Calculated properties

With BLYP, we obtain for B3 zinc(II) oxide (+3% biaxial strain in the (111) plane) a volume of 13.3 A^3/atom. Experiment gives unstrained ZnO (P63mc) a volume of 11.90 Å³/atom (293 K, diffraction).